DFT results

Task: estimate the r2SCAN result for GaAl4AsSb4 (R3m).
Answer: lattice constant a 4.308 Å, lattice constant c 52.67 Å, density 4.352 g/cm³ and mean distance to the nearest neighbour 2.608 Å

Task: estimate the rVV10 result for the iron aluminum gallium silicide Fe6AlGaSi4 (P6/mmm).
Answer: energy of formation -0.3 eV per atom

Task: estimate the SevenNet-l3i5 (machine-learned potential) result for the zirconium manganese phosphide ZrMn2P2 (I4/mmm) (remark: doubtful: it relaxed to a cell whose proportions differ from the given one's by over 8%).
Answer: shear modulus (Hill average) 54.79 GPa, Young's modulus (Hill average) 150.4 GPa, elastic constant C11 264.5 GPa, elastic constant C12 170.9 GPa, elastic constant C13 159.0 GPa and elastic constant C33 260.5 GPa

Task: estimate the HSE06 result for ZnGd3O (R-3m).
Answer: volume 22 Å³ per atom

Task: estimate the GAM result for the rubidium indium gallium iodide RbIn2GaI4 (P2/m).
Answer: energy of formation -0.8 eV per atom

Task: estimate the SG4 result for In3Ga4Sb4As3 (R3m) (biaxially strained by +3.6% in the (0001) plane).
Answer: energy relative to the unstrained cell 21.90 meV/atom and mean in-plane stress, positive in tension 3.281 GPa

Task: estimate the PBEsol result for B1 hafnium(III) nitride.
Answer: density of states within about 0.2 eV of the Fermi level 0.296 states/eV per atom, mean Fermi velocity 11.13 10⁵ m/s, shear modulus (Hill average) 177.9 GPa, Young's modulus (Hill average) 443.7 GPa, Poisson's ratio (Hill average) 0.247 and longitudinal speed of sound in a polycrystal 6.135 km/s
Experimentally, HfN (Fm-3m) has a shear modulus of 141 GPa (isotropic average), a Young's modulus of 420 GPa (ceramic, 298 K, stoichiometric, porosity unknown) and a Poisson's ratio of 0.25 (cubic).

Q: What does PBEsol+U give for the gadolinium oxide GdO2 (C2/m)?
A: The largest spin moment on one atom is 6.847 μB.

Task: estimate the HSEsol result for the sodium mercury bromide Na2HgBr4 (Cmmm).
Answer: theoretical smallest direct gap 2.896 eV

Q: What does PBEsol give for the La-Pd-Au-Ag compound La2PdAuAg4 (P1)?
A: The density of states within about 0.4 eV of the Fermi level is 0.358 states/eV per atom.

Task: estimate the r2SCAN result for the niobium molybdenum chromium carbide NbMoCr3C2 (Cm) (uniaxially strained by -2% along [001]).
Answer: lattice constant a 8.580 Å, lattice constant b 2.939 Å, lattice constant c 6.503 Å, density 8.210 g/cm³, mean distance to the nearest neighbour 2.130 Å and shortest distance from Cr to its first shell of neighbours 2.038 Å

Task: estimate the PBEsol result for LaPdO4 (P-1).
Answer: energy of formation -1.5 eV per atom

Task: estimate the MEAM (force field) result for B2 NiMn (Pm-3m) (+2% uniaxial strain along [001]).
Answer: energy relative to the unstrained cell -2.230 meV/atom and uniaxial stress, positive in tension -3.353 GPa

Task: estimate the PBEsol result for layered lithium chromite (R-3m) (uniaxially strained by +1.6% along [0001]) (remark: not the ground state).
Answer: lowest optical phonon at the zone centre (negative if imaginary) 214.2 cm⁻¹

Task: estimate the HSE06+D3(BJ) result for C6H14CuN4O12 (P-1).
Answer: largest spin moment on one atom 0.793 μB

Task: estimate the PBEsol+SOC result for the Fe-Co-Ni compound FeCoNi (P3m1) (in the unit cell of RuCoNi).
Answer: theoretical band gap 0.0 eV

Task: estimate the DD-r2SCANH result for C8H6BrN3O2 (P-1) (biaxially strained by -2.4% in the (001) plane).
Answer: theoretical band gap 5.3 eV

Task: estimate the PBEsol result for the strontium zirconium tantalum oxide Sr2ZrTaO6 (Fm-3m).
Answer: bulk modulus 180 GPa

Task: estimate the r2SCAN result for Ag2SbInTe4 (C2).
Answer: energy of formation -0.2 eV per atom

Q: What does SevenNet-l3i5 (machine-learned potential) give for Co4Pd3Ni3 (P3m1)?
A: The shear modulus (Hill average) is 62.58 GPa, the Young's modulus (Hill average) is 169.6 GPa, the elastic constant C11 is 294.5 GPa, the elastic constant C12 is 166.2 GPa, the elastic constant C13 is 118.9 GPa and the elastic constant C33 is 361.2 GPa.

Task: estimate the MS2 result for the hafnium zirconium nickel silicide HfZr2NiSi4 (Pm).
Answer: density of states within about 0.2 eV of the Fermi level 0.524 states/eV per atom

Q: What does MACE-MPA-0 (machine-learned potential) give for Ti9Al3C2N (P-3m1) (-2.4% biaxial strain in the (10-10) plane)?
A: The energy relative to the unstrained cell is 15.93 meV/atom and the mean in-plane stress, positive in tension is -7.792 GPa.

Q: What does LDA give for Ti2ZnN MAX phase (biaxially strained by +2% in the (0001) plane)?
A: The density of states within about 0.2 eV of the Fermi level is 0.499 states/eV per atom.

Q: What does DD-RSH-CAM give for anticotunnite dilithium oxide (at a pressure of 16 GPa)?
A: The theoretical band gap is 11.2 eV.
In the lab, Li2O (Fm-3m) at ambient pressure shows a band gap of 8.0 eV.

Task: estimate the PBEsol result for Ti2Al3Ir3 (R-3m).
Answer: lowest optical phonon at the zone centre (negative if imaginary) 85.45 cm⁻¹

Q: What does evGW0@r2SCAN give for BaP2O4H4 (Ccce) (uniaxially strained by -0.5% along [001])?
A: The theoretical band gap is 8.0 eV.

Task: estimate the EAM (force field) result for Ta3Au2 (I4/mmm) (remark: doubtful: it relaxed to a cell whose proportions differ from the given one's by over 8%; without LO-TO splitting).
Answer: top optical phonon 139 cm⁻¹

Q: What does HSE06 give for the manganese copper antimonide MnCu5Sb (P4/mmm)?
A: The net moment is 0.7 μB per atom.

Q: What does PBEsol+DMFT give for the lanthanum iron oxide La2FeO4 (I4/mmm)?
A: The largest lasting moment of a d shell in the paramagnet is 3.677 μB and the largest instantaneous moment of a d shell is 3.730 μB.

Task: estimate the r2SCAN+D3(BJ) result for GeS (Imma) (at 1.5 GPa).
Answer: longest distance from Ge to its first shell of neighbours 2.444 Å and change in volume -5.573 %

Task: estimate the r2SCAN result for Ca2VO3 (Immm).
Answer: net moment 0.0 μB per atom

Q: What does AM05 give for FePtB2 (Amm2) (on the lattice of FeCoB2)?
A: The net moment is 0.1 μB per atom.